DFT results

Sr4CuO2(O2)3 in Cc, (010) surface
functional: r2SCAN+U+rVV10
ionisation energy: 4.53 eV

MgSnBi2 in I-42d, #122, neutral magnesium vacancy (V_Mg), μ_Mg at the Mg-rich limit
functional: r2SCAN+rVV10
formation enthalpy: 1.37 eV

ZnSiN2 in P-4m2
functional: r2SCAN meta-GGA
modulus of elasticity in shear: 126 GPa
Young's modulus E: 318 GPa

Cu2Zn3SiS6 in P31m, (10-10) surface, slab: large
functional: the study of adsorption in HSE06+D4 (starting from r2SCAN's structures)
ΔE$_{ads}$(CO) at the HSE06-D4 level: -0.61 eV

trigonal scandium hafnium thallium nitride ScHf$_2$Tl$_2$N$_2$ in P-3m1
functional: r2SCAN meta-GGA
net magnetic moment μ: 0.00 μ_B/atom

tetragonal cesium gold titanium telluride Cs$_2$Au$_2$TiTe$_4$ in P4$_2$/mcm
functional: r2SCAN+rVV10
cell volume per atom: 34.0 A^3/atom

rhombohedral manganese cobalt silicide Mn$_3$CoSi$_4$ in R3
functional: r2SCAN meta-GGA
K$_0$: 186 GPa

monoclinic LaMoSbO$_6$ in P2$_1$/c
functional: r2SCAN meta-GGA
modulus of elasticity in shear: 27 GPa
Young's modulus E: 66 GPa

monoclinic Ba$_{16}$CuAl$_6$NbSb$_8$S$_{40}$ in Cm
functional: HSEsol
ΔE$_f$: -1.52 eV atom⁻¹

TiFe3Co8Ge4 in Pm-3m, (110) surface
functional: r2SCAN meta-GGA
specific surface energy: 2.05 J/m2

trigonal magnesium cadmium oxide Mg$_2$CdO$_3$ in P-3m1
functional: G0W0@r2SCAN
computed G₀W₀ quasiparticle band gap: 4.43 eV

monoclinic lanthanum niobium oxide La$_3$Nb$_8$O$_{24}$ in C2/m, (20-1) slab
functional: r2SCAN meta-GGA
specific surface energy: 1.05 J/m2

monoclinic lead uranium oxide Pb$_2$U$_3$O$_{11}$ in Cm
functional: r2SCAN meta-GGA
ε$_∞$ (r2SCAN): 5.30

calcite-type SrCO3 in R-3c
functional: r2SCAN+U
K$_0$: 69 GPa
experiment: SrCO3 (Pnma): bulk modulus 64 GPa (Brillouin scattering)

monoclinic rubidium mercury carbide Rb$_2$Hg$_3$C$_{22}$ in P2/m
functional: r2SCAN meta-GGA
cell volume per atom: 14.2 A^3/atom

orthorhombic SiC in Pnnm, (301) slab
functional: r2SCAN meta-GGA
specific surface energy: 2.68 J/m2
experiment: SiC (phase not stated): mean surface energy 2.8 J/m² (ceramic)